r2SCAN gives PtRhSiAs (space group Pmn21) a shear modulus G of 63 GPa and an elastic modulus (E) of 169 GPa.
r2SCAN gives Fe3MnN4 (space group P-43m) a shear modulus G of 54 GPa and an elastic modulus (E) of 145 GPa.
r2SCAN gives Pt21Rh3Y8 (space group Fm-3m) a shear modulus G of 77 GPa and an elastic modulus (E) of 203 GPa.
r2SCAN gives Ir8Ta5Ti3Li3Si8 (space group R3m) a shear modulus G of 97 GPa and an elastic modulus (E) of 253 GPa.
r2SCAN+rVV10 gives LSO (lutetium monosilicate) a shear modulus G of 69 GPa and an elastic modulus (E) of 169 GPa. In experiments on it, the shear modulus is 71 GPa (polycrystal, 295 K, impulse excitation) and the Young's modulus is 176 GPa (polycrystal, 295 K, impulse excitation).
PBEsol predicts that PaSc2CsS4 (space group R-3m) has a shear modulus G of 46 GPa and an elastic modulus (E) of 115 GPa.
r2SCAN gives Al2Ga4MnTa (space group P4/nmm) a shear modulus G of 47 GPa and an elastic modulus (E) of 123 GPa.
r2SCAN predicts that Zr3ScC4 (space group R-3m) has a shear modulus G of 143 GPa and an elastic modulus (E) of 348 GPa.
r2SCAN predicts that Tl2GeO3 (space group Cmc21) has a shear modulus G of 14 GPa and an elastic modulus (E) of 33 GPa.
r2SCAN+rVV10 predicts that Ca2Sr3As2Te2 (space group R-3m) has a shear modulus G of 23 GPa and an elastic modulus (E) of 58 GPa.
r2SCAN predicts that HfTi2N3 (space group P63/mmc) has a shear modulus G of 186 GPa and an elastic modulus (E) of 457 GPa.
r2SCAN+rVV10 predicts that LiRbO (space group Cmce) has a shear modulus G of 24 GPa and an elastic modulus (E) of 60 GPa.
r2SCAN+rVV10 predicts that NdCsTe2 (space group R-3m) has a shear modulus G of 17 GPa and an elastic modulus (E) of 43 GPa.
r2SCAN gives vanadium hemicarbide (space group P-31m) a shear modulus G of 135 GPa and an elastic modulus (E) of 347 GPa.
r2SCAN predicts that ordered Hf0.5Zr0.5N (space group I41/amd) has a shear modulus G of 164 GPa and an elastic modulus (E) of 411 GPa.
r2SCAN predicts that PbPd2Sm (space group P63/mmc) has a shear modulus G of 34 GPa and an elastic modulus (E) of 93 GPa.
r2SCAN gives TaLa2NaO6 (space group P21/c) a shear modulus G of 56 GPa and an elastic modulus (E) of 143 GPa.
r2SCAN+rVV10 gives Rh2AgSe4 (space group C2/m) a shear modulus G of 32 GPa and an elastic modulus (E) of 88 GPa.
r2SCAN gives Sn6Ga2Hg3I14Br2Cl8 (space group P-1) a shear modulus G of 4 GPa and an elastic modulus (E) of 10 GPa.
PBEsol predicts that Al16NbLa47 (space group I4/mmm) has a shear modulus G of 25 GPa and an elastic modulus (E) of 62 GPa.
r2SCAN+rVV10 gives Nd18K2Te21 (space group P-3) a shear modulus G of 27 GPa and an elastic modulus (E) of 69 GPa.
r2SCAN gives TaBC (space group Cmcm) a shear modulus G of 225 GPa and an elastic modulus (E) of 545 GPa.
r2SCAN predicts that PaAlCd2O6 (space group P21/c) has a shear modulus G of 70 GPa and an elastic modulus (E) of 186 GPa.
r2SCAN+rVV10 gives CdBaSe2 (space group Pnma) a shear modulus G of 21 GPa and an elastic modulus (E) of 53 GPa.
r2SCAN gives Zn4P6ON12 (space group I-43m) a shear modulus G of 91 GPa and an elastic modulus (E) of 232 GPa.
r2SCAN+rVV10 gives TbK3Br6 (space group P21/c) a shear modulus G of 6 GPa and an elastic modulus (E) of 17 GPa.
r2SCAN gives ZnNb2C (space group P63/mmc) a shear modulus G of 97 GPa and an elastic modulus (E) of 245 GPa.
r2SCAN gives Ga5V4O16(PO4)·H2O (space group P1) a shear modulus G of 14 GPa and an elastic modulus (E) of 33 GPa.
r2SCAN gives LiC5 (space group Cmmm) a shear modulus G of 123 GPa and an elastic modulus (E) of 295 GPa.
r2SCAN gives ZnOsSi (space group Fdd2) a shear modulus G of 102 GPa and an elastic modulus (E) of 267 GPa.
r2SCAN+rVV10 predicts that Hg2Cs4Br3 (space group P4/mmm) has a shear modulus G of 9 GPa and an elastic modulus (E) of 23 GPa.
r2SCAN predicts that IrO2 (space group P42/mnm) has a shear modulus G of 109 GPa and an elastic modulus (E) of 290 GPa.